First-principles data

Task: estimate the HSEsol result for P2Se5 (P21/c).
Answer: computed electronic band gap 2.1 eV

Experimentally, AgAlSe2 (I-42d) has a band gap of 2.55 eV (chalcopyrite).
Q: What does B3LYP give for chalcopyrite AgAlSe2?
A: The computed electronic band gap is 2.5 eV.

Q: What does evGW0 give for ZnAl2O4 spinel (with r2SCAN cell and atomic positions)?
A: The computed electronic band gap is 7.6 eV.

In experiments on CsCdInTe3 (C2/c), the band gap is 1.78 eV (direct).
Q: What does r²SCAN0 give for CsCdInTe3 (C2/c) (structure from r2SCAN with the rVV10 vdW correction)?
A: The computed electronic band gap is 3.0 eV.

Q: What does LAK give for Zn2MoO4(TeO3) (P21) (with r2SCAN cell and atomic positions)?
A: The computed electronic band gap is 3.9 eV.

Q: What does r²SCAN+rVV10 give for BaH2 (Pnma)?
A: The computed electronic band gap is 3.2 eV.

Task: estimate the G0W0 from HSE06 result for RbBa2P5O15 (Pc) (with r2SCAN cell and atomic positions).
Answer: computed electronic band gap 9.2 eV

Q: What does DFT-r2SCAN give for monoclinic InNbO4?
A: The computed electronic band gap is 3.8 eV.

Experiment gives Sr4V2O4(Se2O5)(SeO3)4 (Fdd2) a band gap of 2.66 eV (powder, UV-vis diffuse reflectance).
Q: What does HLE17 give for Sr4V2O4(Se2O5)(SeO3)4 (Fdd2) (with r2SCAN cell and atomic positions)?
A: The computed electronic band gap is 2.8 eV.

Q: What does revPBE give for monoclinic CuO?
A: The computed electronic band gap is 0.0 eV.

In the lab, Bi4Ge3O12 (I-43d) shows a band gap of 4.1 eV (eulytite, 298 K, approximate).
Q: What does HSE06, corrected for spin-orbit coupling give for eulytine-type Bi4Ge3O12?
A: The computed electronic band gap is 4.5 eV.

In the lab, CsSnCl3 (Pm-3m) shows an optical gap of 2.83 eV (at room temperature, by diffuse reflectance, on a powder).
Task: estimate the PBE+D3 result for cubic perovskite CsSnCl3.
Answer: computed electronic band gap 0.8 eV

Q: What does r²SCANh give for Cs2CuNbSe4 (Fddd) (structure from r2SCAN with the rVV10 vdW correction)?
A: The computed electronic band gap is 2.5 eV.

Experiment gives CaSiN2 (Pbca) an optical gap of 4.16 eV (orthorhombic, powder, diffuse reflection spectrum).
Q: What does B3LYP give for CaSiN2 (Pbca) (on the r2SCAN structure)?
A: The computed electronic band gap is 5.2 eV.

In the lab, CrOCl (Pmmn) shows a band gap of 2.8 eV.
Q: What does PBE0 give for CrOCl (Pmmn) (at the r2SCAN+U+rVV10 geometry)?
A: The computed electronic band gap is 4.1 eV.

As measured, Rb2TeBr6 (Fm-3m) has an optical gap of 2.19 eV (optical).
Q: What does B3LYP give for vacancy-ordered double perovskite Rb2TeBr6 (Fm-3m)?
A: The computed electronic band gap is 3.1 eV.